First-principles data

When La₂O₈SbTa (space group Cm) (+1% (010) biaxial strain) is calculated with PBEsol, the V/N is 13.7 Å³/atom. We ran PBEsol on BFe₃Ga (space group Pm-3m) (in the Fe₃GaN lattice) (remark: doubtful) and found that its DOS within ~0.2 eV of EF is 0.782 states/eV per atom and its spin polarization around the Fermi energy is -61.54 %. We ran rVV10 on S₃Zr (space group P2₁/m) (+2% (001) biaxial strain) (remark: without LO-TO splitting) and found that its highest phonon wavenumber at q = 0 (without LO–TO splitting) is 501 1/cm. When unstrained S3Zr (P21/m) is measured, the highest zone-centre phonon is 525 cm⁻¹ (Raman). When α-AlCl₄Cu (under uniaxial strain of +1% in the [001] direction) is calculated with MACE-MPA-0+D3(BJ) (machine-learned potential), the V/N is 24.2 Å³/atom. Measurements on unstrained AlCl4Cu (Pna21) find a volume of 25.06 Å³/atom (293 K, diffraction). We ran PBEsol on BaSn₂Zn₂ (space group P4/nmm) ((001)-plane biaxial strain: +2%, cell clamped out of plane) and found that its mean NN distance is 2.913 Å, its shortest Zn nearest-neighbour distance is 2.679 Å and its longest Zn–X distance (X = first-shell neighbor) is 2.829 Å. We ran SCAN on CN₃Ta₂W₂ (space group Imm2) (under uniaxial strain of -1.2% in the [100] direction) and found that its DOS within ~0.2 eV of EF is 0.252 states/eV per atom. We ran r2SCAN on Ti3Nb2VN6 (space group Amm2) and found that its E_form is -1.57 eV per atom. When Sc2S2Se (space group I-4m2) is calculated with PBE (remark: doubtful: the cell is unstable against strain in DFT), the stiffness matrix element C11 is 97.06 GPa, the stiffness matrix element C12 is 36.15 GPa, the stiffness matrix element C13 is 48.65 GPa, the stiffness matrix element C33 is 142.5 GPa and the stiffness matrix element C44 is -3.12 GPa. We ran PBEsol on Fe₄MnPt₅ (space group P2/m) (remark: not the ground state) and found that its mean distance between the platinum site and the 12 closest atoms is 2.678 Å. We ran LDA on a two-dimensional structure of SSe₃Ti₂ and found that its DOS within ~0.2 eV of EF is 0.248 states/eV per atom. We ran HSE06 on Ge₂SbScTe₅ (space group P3m1) and found that its calculated VBM–CBM gap is 0.62 eV. When B₈N₇P (space group Pm) (under uniaxial strain of -0.8% in the [010] direction) is calculated with GFN1-xTB (tight binding), the strain energy per atom is 0.953 meV per atom and the longitudinal stress in uniaxial tension (+) or compression (−) is -5.726 GPa.